Calculated properties

ordered BeTe0.5Se0.5 (P-4m2, No. 115) was studied in HSE06, where its calculated bandgap energy equals 2.62 eV.

Within r2SCAN+rVV10, AsTeBr (C2/m, No. 12) is found to have a calculated bandgap energy of 0.46 eV.

Within HSE06, ZnGaAsS (Pmn21, No. 31) is found to have a calculated bandgap energy of 1.98 eV.

Within HSE06, Sn4S5 (C2/m, No. 12) is found to have a calculated bandgap energy of 1.09 eV.

Within r2SCAN+rVV10, Li2SrBr4 (C2/m, No. 12) is found to have a calculated bandgap energy of 5.19 eV.

Rb2V3O8 (P4bm) was studied in r2SCAN+U, where its calculated bandgap energy equals 1.73 eV.

β-GaO(OH) (Pmn21) was studied in DD-RSH-CAM with spin-orbit coupling, where its calculated bandgap energy equals 6.64 eV. When GaO(OH) (Pnma) is measured, the band gap is 4.9 eV (nanostructure, UV-vis absorption).

Li3BO3 (P21/c, No. 14) was studied in HSE06, where its calculated bandgap energy equals 7.35 eV.

Mg3Te2S (P3m1, No. 156) was studied in r2SCAN+rVV10, where its calculated bandgap energy equals 2.24 eV.

Within r2SCAN, HfVW (Cmcm, No. 63) is found to have a calculated bandgap energy of 0.00 eV.

Rb2AsS3 (C2/m) was studied in HSE06, where its calculated bandgap energy equals 2.95 eV.

Within HSE06, TeF6 (R-3) is found to have a calculated bandgap energy of 7.20 eV.

Within HSE06, SbP3O9 (Cc, No. 9) is found to have a calculated bandgap energy of 6.04 eV.

β-BaHf(PO4)2 was studied in G0W0 with spin-orbit coupling, where its calculated bandgap energy equals 7.70 eV.

Within r2SCAN, BaSrYSbO6 (F-43m, No. 216) is found to have a calculated bandgap energy of 4.69 eV.

BaHgS2 (Pmc21, No. 26) was studied in r2SCANh, where its calculated bandgap energy equals 2.01 eV.